## zincblende aluminum monophosphide (F-43m), +3.6% uniaxial strain along [111], other dimensions held
HSE results
theoretical energy gap: 2.28 eV
lab value: unstrained AlP (F-43m): band gap = 2.45 eV (300 K, indirect)

## N2SiSr (I-42d), on the lattice of SrGeN2
HSE results
theoretical energy gap: 4.32 eV
lab value: unstrained N2SiSr (P21/c): optical gap = 4.2 eV (roughly, at an unstated temperature)

## Al2AuPdTa2 (C2/m)
PBEsol+DMFT results
theoretical energy gap: 0.00 eV

## Cd3S2Se (Immm), at 0.5 GPa
LDA results
theoretical energy gap: 0.00 eV

## LaNa2S3ScSe (Pm), +2% biaxial strain in the (010) plane
HSE results
theoretical energy gap: 2.84 eV

## Mo2Si4TaTi (Pmm2), -1.5% uniaxial strain along [010]
GGA-PBEsol results
theoretical energy gap: 0.00 eV

## ditantalum pentoxide (Cmmm), +5.4% shear strain between [100] and [010]
HSE results
theoretical energy gap: 3.79 eV
lab value: unstrained Ta2O5 (phase not stated): band gap = 4.0 eV (approximate)

## Br2Cs2I4Th (C2/m)
r²SCAN results
theoretical energy gap: 3.62 eV

## PtS6SnZr (P3m1), +0.75% shear strain between [1-100] and [0001]
DD-r²SCANH results
theoretical energy gap: 1.40 eV

## Lu2Si2O7 (C2/m), -1.5% biaxial strain in the (100) plane
HSE results
theoretical energy gap: 6.50 eV
lab value: unstrained Lu2Si2O7 (C2/m): optical gap = 7.15 eV (10 K, exciton peak in synchrotron VUV luminescence excitation)

## Se4Sn5Te (R-3m), on the lattice of Pb5Se4Te
mTASK results
theoretical energy gap: 0.48 eV
lab value: unstrained SnSe0.8Te0.2 (alloy, Pnma): optical gap = 0.6 eV (298 K, Te content approximately 20%, near solubility limit)

## GaInTe2 (P3m1), +2.4% biaxial strain in the (0001) plane, other dimensions held
TASK results
theoretical energy gap: 0.79 eV